{"formula": "MoW3C4", "sg": "Amm2", "case": "uniaxial [100] strain of +1.5%", "xc": "DFT (PBE)", "V/N [Å^3/atom]": 10.6}
{"formula": "manganese nickel nitride (Mn3NiN)", "sg": "Pm-3m", "xc": "PET-OMat-S (machine-learned potential)", "V/N [Å^3/atom]": 11.3, "experiment": "volume 11.74 Å³/atom (diffraction)"}
{"formula": "nickelous oxide (NiO)", "sg": "F-43m", "xc": "rigid-ion Morse (force field)", "V/N [Å^3/atom]": 11.9, "experiment": "NiO (Fm-3m): volume 9.08 Å³/atom (diffraction)"}
{"formula": "ScCsRb2F6", "sg": "I4/m", "xc": "DFT (PBEsol)", "V/N [Å^3/atom]": 20.2}
{"formula": "Zn2MgO3", "sg": "P3m1", "case": "at 2 gigapascals", "xc": "vdW-DF-cx", "V/N [Å^3/atom]": 12.0}
{"formula": "InAg2", "sg": "P63/mmc", "xc": "AM05", "V/N [Å^3/atom]": 18.5}
{"formula": "fluorite-type cobalt disilicide", "xc": "DFT (PBEsol)", "V/N [Å^3/atom]": 12.5, "experiment": "volume 12.87 Å³/atom (diffraction)"}
{"formula": "L12 Ni3Mn", "sg": "Pm-3m", "xc": "DFT (PBE)", "V/N [Å^3/atom]": 11.3, "experiment": "volume 11.60 Å³/atom (diffraction)"}
{"formula": "trigonal elemental selenium", "sg": "P3221", "xc": "r²SCAN+D3(BJ)", "V/N [Å^3/atom]": 26.6, "experiment": "volume 27.26 Å³/atom (diffraction)"}
{"formula": "TaTiN2O", "sg": "Fmmm", "xc": "DFT (PBEsol)", "V/N [Å^3/atom]": 11.3}
{"formula": "LiZn2O3", "sg": "C2/c", "xc": "PET-OMAD-S (machine-learned potential)", "V/N [Å^3/atom]": 9.1}
{"formula": "TiHfPb2O6", "sg": "R3m", "xc": "MACE-MPA-0 (machine-learned potential)", "V/N [Å^3/atom]": 13.7}
{"formula": "GaZn2CuS4", "sg": "I-42m", "xc": "DFT (r2SCAN)", "V/N [Å^3/atom]": 19.1, "experiment": "volume 19.03 Å³/atom (299 K, diffraction)"}
{"formula": "Ta2ZrHfO8", "sg": "Pm", "xc": "MACE-MPA-0 (machine-learned potential)", "V/N [Å^3/atom]": 11.1}
{"formula": "AlGaAsSb", "sg": "R3m", "case": "-2% biaxial strain parallel to (0001)", "xc": "DFT (PBE)", "V/N [Å^3/atom]": 25.9}
{"formula": "PtRhMo2", "sg": "Pmm2", "case": "-1.6% biaxial strain parallel to (100)", "xc": "DFT (PBEsol)", "V/N [Å^3/atom]": 14.5}